We ran SevenNet-0+D3(BJ) (machine-learned potential) on SiO2 (C2, no. 5) (-2.4% biaxial strain parallel to (010), zero out-of-plane strain) and found that its lowest optical phonon frequency at Γ (imaginary shown as negative) is 34.25 cm⁻¹. When Zn2Sn2PAs3 (C2, no. 5) is calculated with DFT-PBEsol, the Hill shear modulus is 34.38 GPa, the VRH-averaged elastic modulus E is 87.39 GPa, the largest normal-mode wavenumber at the simulation cell's Brillouin-zone center is 320.6 cm⁻¹, the ν_VRH is 0.271, the polycrystalline P-wave velocity is 4.529 km/s and the polycrystalline transverse sound velocity is 2.539 km/s. When ZrRh2Ni (P4/mmm) is calculated with DFT-PBEsol, the bulk modulus B0 is 221 GPa. We ran r²SCAN+D3(BJ)-ATM on K2TlInO4 (P2/m, no. 10) and found that its average volume per atom is 15 A^3/atom. When Nb2S (P4/nmm, no. 129) (uniaxial ε_[110] = +3%, ε⊥ = 0) is calculated with r²SCAN+D3(BJ), the mean NN distance is 2.552 angstrom, the shortest Nb–neighbor distance in the first coordination shell is 2.517 angstrom and the maximum first-shell bond length around niobium is 3.382 angstrom. Measurements on MgSiO3 (enstatite, Pbca) find a band gap of 8.8 eV (300 K, normal-incidence specular reflectance). We ran evGW0@r²SCAN on MgSiO3 (Ibam, no. 72) and found that its calculated band-gap energy is 7.6 eV. When unstrained MoO3 (orthorhombic alpha-MoO3, Pnma) is measured, the band gap is 3.2 eV. We ran DFT-HSE06 on MoO3-II ((001) plane strained biaxially by +4.5%) and found that its calculated band-gap energy is 3.8 eV. In experiments on GeO2 (P42/mnm), the volume is 9.26 Å³/atom (diffraction). We ran DFT-r2SCAN on GeO2 (I41/amd, no. 141) and found that its average volume per atom is 10 A^3/atom.